Computed values

At the HSE06 level, Ga3AlP4 in P-4m2 (+1.5% biaxial strain in the (001) plane, other dimensions held) shows a calculated minimum direct energy gap of 2.248 eV. According to optB86b-vdW, tin chloride (SnCl2) in C2/m (ε_biax = -1.2% in the (100) plane) has a calculated minimum direct energy gap of 2.381 eV. In experiments on unstrained SnCl2 (Pnma), the band gap is 3.9 eV (300 K, diffuse reflectance). According to HSE06+D3(BJ), rhombohedral Sb2Te3 (-1.6% [1-100] uniaxial strain) (remark: doubtful: the gap is so narrow that the bands may be crossed or inverted) has a calculated minimum direct energy gap of 0.111 eV. At the r2SCAN level, Al3AsP2 in I-4m2 shows a calculated minimum direct energy gap of 2.216 eV.